DFT results

ordered Hf0.5Ti0.5O2 in I41md, substitutional Nb on the Ti site (Nb(Ti)), 1 in every 6 substituted
functional: GGA-PBEsol
net magnetic moment of the simulation cell (spin only): 0.998 μ_B
maximum atom-resolved spin moment: 0.223 μ_B

Pt3NiAl4 in R3, neutral Al vacancy (V(Al)) (next to 6 Al, 2 Ni and 5 Pt), biaxial ε_∥ = -0.5% in (0001) ({111} in cubic indices), 32 atoms/cell, μ_i from the pure elements
functional: GGA-PBEsol
formation energy E_f: 3.2 eV

NbTi3Si4 in Pmmm, neutral Ti-on-Si antisite defect (Ti(Si)) (site 1 of 2), 32-atom simulation cell
functional: GGA-PBE
average displacement of first-nearest-neighbor atoms away from the defect site: -0.010 Å
maximum host-atom displacement Δr_max: 0.168 Å

Ba2BiTaO6 in C2/m
functional: MACE-MPA-0 (machine-learned potential)
volume per atom: 16 A^3/atom

ordered WSe0.25S1.75 in Cm
functional: PBE+D3(BJ)
unit cell dimension a: 25.07 Å
length of lattice vector b: 3.169 Å
cell parameter along the c axis: 5.486 Å
angle between the a and c axes of the conventional cell: 102.6 °

Zr2NbMoC4 in C2/m
functional: r²SCAN
density of states N(E) averaged over approximately E_F ± 0.4 eV: 0.341 states/eV per atom

CoAgAs4 in P21/c, (010) surface, 9.0 Å film
functional: GGA-PBEsol
density of states N(E) averaged over approximately E_F ± 0.2 eV: 0.467 states/eV per atom

YScIn2N4 in P4/mmm, neutral N vacancy (V(N)) (next to 2 In and 4 Y), 32-site supercell, all Δμ = 0 relative to the elemental phases
functional: GGA-PBEsol
formation energy E_f: 2.3 eV

AlCo in P4/mmm
functional: DFT-LDA
Debye temperature Θ_D from the average sound velocity: 648.3 K
observed: AlCo (Pm-3m): Debye temperature 630 K (calorimetric, adiabatic low-temperature calorimetry)

Cs2PbGeI6 in P4/m
functional: GGA-PBEsol
m_e*: 0.17 mₑ

TiGe in P63/mmc
functional: GGA-PBEsol
Fermi-level density of states: 0.252 states/eV per atom
average v_F: 3.315 10⁵ m/s

4H-SiC in P63mc, neutral C-on-Si antisite (site 1 of 2), 32-atom cell, C-rich
functional: GGA-PBE
formation energy E_f: 3.3 eV

barium metatitanate in Pm-3m, substitutional vanadium on the Ti site, 25% V doping
functional: PBE0
calculated widest DOS gap near the Fermi level E_F: 2.440 eV
calculated HOMO-LUMO gap: 0.000 eV
observed: undoped BaTiO3 (Pm-3m): band gap 3.41 eV (thermal gap from high-temperature equilibrium conductivity (above 600 C), conductivity minimum vs PO2)

ordered In0.75Al0.25P0.5As0.5 in Pmm2
functional: r²SCAN
unit cell dimension a: 4.154 Å
length of lattice vector b: 8.346 Å
cell parameter along the c axis: 5.896 Å

nickel monotelluride, (10-10)-oriented film, thickness ≈ 14 Å
functional: PBE+D2
density of states N(E) averaged over approximately E_F ± 0.2 eV: 0.614 states/eV per atom

boron nitride in P-6m2, free-standing 2D crystal, thickness of 2 layers
functional: DFT-LDA
remark: doubtful
E_vac − E_CBM: 1.8 eV
observed: BN (cubic, F-43m): electron affinity -0.3 eV

ordered Ge0.375Si0.625 in Cm
functional: DFT-LDA
calculated widest DOS gap near the Fermi level E_F: 0.208 eV
calculated HOMO-LUMO gap: 0.208 eV

aluminum(III) oxide in R3m, substitutional Zn on the Al site (Zn(Al)) (6-fold site), 1 in every 14 substituted
functional: GGA-PBEsol
net magnetic moment of the simulation cell (spin only): 0.926 μ_B
maximum atom-resolved spin moment: 0.102 μ_B

ZnTeO4 (100) surface in Pnma, 14.6 Å thin film
functional: GGA-PBE
mean nearest-neighbour (NN) spacing: 1.912 Å
film thickness t from the outermost nuclear positions: 13.41 Å
separation of the closest pair of atoms: 1.840 Å

Zn5SeTe4 in R3m
functional: r²SCAN
m_e*: 0.14 mₑ

In3AsSb2 (11-20) surface in P3m1, 4.5 Å thin film
functional: GGA-PBEsol
mean nearest-neighbour (NN) spacing: 2.693 Å
film thickness t from the outermost nuclear positions: 3.077 Å
separation of the closest pair of atoms: 2.595 Å

NiZnAs2Te2 (100) surface in Pmn21, 8.7 Å thin film
functional: GGA-PBE
remark: doubtful: it includes the strain energy of another functional's geometry
surface formation energy: 0.2 J/m2

lithium hexafluorotitanate (001) surface in P42/mnm, 13.6 Å thin film
functional: r²SCAN
E_vac − E_CBM: 3.7 eV

plumbous fluoride (111) surface in Fm-3m, 17.0 Å thin film
functional: HSE06@PBE
E_vac − E_CBM: 2.1 eV

GeSc2Te4 (100) surface in I-4m2, 8.9 Å thin film
functional: DFT-LDA
IP: 4.9 eV

ordered W0.5Mo0.5SeTe in P-6m2, neutral W-on-Mo antisite defect (W(Mo)), 24-atom simulation cell
functional: r2SCAN+rVV10
calculated widest DOS gap near the Fermi level E_F: 0.635 eV
calculated HOMO-LUMO gap: 0.635 eV

ordered Zr0.25Ti0.75O2 in Cm, substitutional N on the O site (N(O)) (site 1 of 8), 1 in every 24 substituted
functional: GGA-PBEsol
remark: doubtful
maximum atom-resolved spin moment: 0.463 μ_B

YSc2InN4 in R-3m, C substituting for N (next to 3 In and 3 Sc), 25% C
functional: GGA-PBEsol
unit cell dimension a: 3.288 Å
cell parameter along the c axis: 32.37 Å
average distance from the impurity site to the 6 nearest atoms: 2.349 Å
relative change in mean atomic volume: 2.824 %

ordered WS0.5Se1.5 in P21/m
functional: GLLB-SC
reciprocal of the direction-averaged inverse hole effective mass: 0.818 mₑ

ordered CdTe0.75Se0.25 in P63mc
functional: PET-OMat-S (machine-learned potential)
ΔH_mix relative to CdTe (P63mc) and CdSe (P63mc): 5.677 meV atom⁻¹

Al5InN6 (10-10) surface in P31m, 4.8 Å thin film
functional: GGA-PBE
mean nearest-neighbour (NN) spacing: 1.852 Å
film thickness t from the outermost nuclear positions: 3.627 Å
separation of the closest pair of atoms: 1.796 Å

ZrWN2 in P-6, substitutional Ti on the Zr site (Ti(Zr)) (6-fold site), 16.7% Ti doping
functional: GGA-PBE
unit cell dimension a: 5.262 Å
cell parameter along the c axis: 5.835 Å
average distance from the impurity site to the 6 nearest atoms: 2.178 Å
relative change in mean atomic volume: -1.799 %